## TeP$_{2}$O$_{6}$F$_{2}$ (P-3, trigonal), (0001) in-plane biaxial strain of +1%
HSE06+D3 results
remark: without LO-TO splitting
highest zone-center phonon: 1089 cm-1

## CdBe$_{2}$S$_{2}$Se (Imm2, orthorhombic), uniaxial strain ε = +1.6% along [100]
r²SCAN results
remark: without LO-TO splitting
highest zone-center phonon: 557 cm-1

## Cs2Ag2ThS4 (C2/m)
GGA-PBEsol results
remark: without LO-TO splitting
highest zone-center phonon: 283 cm-1

## copper monoxide (P4$_{2}$/mmc, tetragonal), at the lattice parameters of AgO
BLYP results
remark: without LO-TO splitting
highest zone-center phonon: 314 cm-1
lab value: unstrained CuO (monoclinic tenorite, C2/c): highest zone-centre phonon = 633.5 cm⁻¹ (powder, in situ Raman)

## HgIn$_{4}$Sb$_{4}$S (R3m, rhombohedral), uniaxial strain ε = +1% along [1-100]
r²SCAN results
remark: without LO-TO splitting
highest zone-center phonon: 300 cm-1

## WVMo$_{2}$S$_{8}$ (P-6m2, hexagonal)
r2SCAN+D3(BJ) results
remark: without LO-TO splitting
highest zone-center phonon: 472 cm-1

## CdGa$_{4}$Sb$_{4}$Te (R3m, rhombohedral)
GGA-PBEsol results
remark: without LO-TO splitting
highest zone-center phonon: 216 cm-1

## SnSi$_{3}$O$_{8}$ (Pmmm, orthorhombic)
rigid-ion Morse (force field) results
remark: without LO-TO splitting
highest zone-center phonon: 1012 cm-1

## chalcopyrite magnesium germanium diphosphide
r²SCAN results
remark: without LO-TO splitting
highest zone-center phonon: 389 cm-1

## SrHgSn (P6$_{3}$mc, hexagonal), uniaxial strain ε = -2% along [0001]
HSE06 results
remark: without LO-TO splitting
highest zone-center phonon: 143 cm-1

## Ti$_{2}$SnPtS$_{8}$ (P3m1, trigonal)
rVV10 results
remark: without LO-TO splitting
highest zone-center phonon: 358 cm-1

## Ba$_{2}$N$_{2}$F (C2/c, monoclinic), (001) in-plane biaxial strain of +2%
r²SCAN results
remark: without LO-TO splitting
highest zone-center phonon: 1302 cm-1

## CrFe$_{2}$Pd$_{2}$ (I4/mmm, tetragonal), at a pressure of 1.5 GPa
r²SCAN results
remark: doubtful; without LO-TO splitting
highest zone-center phonon: 257 cm-1

## hcp gold (P6$_{3}$/mmc, hexagonal)
GGA-PBEsol results
remark: without LO-TO splitting
highest zone-center phonon: 145 cm-1

## CaCuNiP$_{2}$ (I-4m2, tetragonal)
HSE06 results
remark: without LO-TO splitting
highest zone-center phonon: 431 cm-1

## CaSc2Rh3 (P4/mmm)
GGA-PBEsol results
remark: without LO-TO splitting
highest zone-center phonon: 301 cm-1